Simulation summary

Compound & Symmetry & System & Theory & Remark & Result & experiment \\
\hline
RbAu3Se2 & P-3m1 & +1.2% biaxial strain in the (0001) plane & LDA+SOC & - & calculated smallest direct gap 1.415 eV & - \\
SbTaC2 & R3m & - & PBE+D3(BJ) & - & calculated band gap 0.73 eV & - \\
IrS$_{2}$ & P$\bar{3}$m1 & - & LDA & - & volume 16.2 Å³ per atom & IrS2 (Pnma): volume = 16.54 Å³/atom (diffraction) \\
Mg6SeSTe4 & C222 & - & PBE & doubtful & hole mass (harmonic mean over directions) 0.460 m_e & - \\